A-type Sc2O3(0001) (11.1 Å film) was studied in DFT (r2SCAN), where its surface energy σ equals 0.65 J/m2.
In2AlNSb2(11-20) [P3m1] (4.1 Å film) was studied in DFT (PBEsol), where its calculated min. direct gap equals 1.581 eV.
Within DFT (PBEsol), RbCuTiN2 [P-4m2] is found to have a mean atomic volume of 16.3 Å3/atom.
Within DFT (r2SCAN), ThSbTe(100) [P4/nmm] (8.8 Å film) is found to have an ionisation energy of 4.42 eV.
Mo substituting for Nb in VNbSe4 [P-6m2] (1 in 4) was studied in PBE+D3(BJ), where its cell parameter a equals 3.356 Å, its c equals 12.01 Å, its ⟨d⟩ from the doped site to its 6 NNs equals 2.540 Å and its relative change in mean atomic volume equals -0.669 %.
Within DFT (LDA), a neutral Ni vacancy (site 1 of 2) in CoNi3Si8 [P4/mmm] (48-atom cell) is found to have a density of states within about 0.4 eV of the Fermi energy of 0.223 states/eV per atom.
Within DFT (PBEsol), the (010) surface of orthorhombic CoTe2 [Pnnm] (12.6 Å film) (remark: doubtful) is found to have a net magnetization of 0.00 μ_B/atom.
Within DFT (PBEsol), Fe_Zn⁰ in ZnFe2O4 [I41/amd] (28-atom cell, from the pure elements) (remark: doubtful: it includes the strain energy of another functional's geometry) is found to have a defect formation energy of 0.48 eV.
Ag2HgSiTe4(100) [I-42m] (9.3 Å film) was studied in DFT (LDA), where its conduction band minimum below the vacuum level equals 4.96 eV.
CsGeBr2Cl [Cm] was studied in DFT (r2SCAN), where its nearest-neighbor distance averaged over Cl atoms equals 2.339 Å and its nearest-neighbor distance averaged over Br atoms equals 2.568 Å.
Within DFT (LDA), the (110) surface of BN [F-43m] (6.4 Å film) is found to have a conduction band minimum below the vacuum level of 4.79 eV. In the lab, BN (cubic, F-43m) shows an electron affinity of -0.3 eV.
B4N2PAs(11-20) [P3m1] (4.4 Å film) was studied in DFT (PBE), where its vacuum work function equals 5.16 eV.
The (11-20) surface of Sn2GeSeTe2 [P3m1] (4.3 Å film) was studied in hybrid DFT (HSE06), where its calculated min. direct gap equals 1.517 eV.
Within PBEsol+D3(BJ), In6Al4As8SbP [P1] is found to have a harmonic mean of the directional hole effective masses of 0.092 m₀.
The (001) surface of SnS2 [Fd-3m] (5.2 Å film) was studied in HSE06@PBE, where its calculated min. direct gap equals 2.317 eV. Experimentally, bulk SnS2 (P-3m1) has a smallest direct gap of 2.88 eV (optical measurement).
Cu2InAl3(110) [Fmm2] (6.5 Å film) was studied in DFT (PBEsol), where its surface energy σ equals 1.07 J/m2.